Calculated properties

According to GGA-PBEsol, VLa3O6 (space group P-62m) has a volume of 20 Å³/atom.
At the GGA-PBEsol level, Bi2Pt2HfBa (space group R3m) shows a volume of 27 Å³/atom.
As measured, MoO3 (Pnma) has a volume of 12.69 Å³/atom (diffraction). At the GGA-PBE level, MoO3 (space group P4/nmm) (remark: doubtful) shows a volume of 15 Å³/atom.
Measurements on CsH (Fm-3m) find a volume of 32.40 Å³/atom (diffraction). At the GGA-PBE level, CsCl-type CsH (space group Pm-3m) shows a volume of 28 Å³/atom.
At the PET-OMat-S (machine-learned potential) level, Pt12GaGeSn2 (space group I4/mmm) shows a volume of 16 Å³/atom.
At the PET-OMAD-S (machine-learned potential) level, Pt8SiGe3 (space group P4/mmm) shows a volume of 16 Å³/atom.
In the lab, Pt (Fm-3m) shows a volume of 15.09 Å³/atom (diffraction). At the GGA-PBE level, face-centered cubic platinum shows a volume of 16 Å³/atom.
According to GGA-PBEsol, PbAu4Ge (space group I-4m2) has a volume of 20 Å³/atom.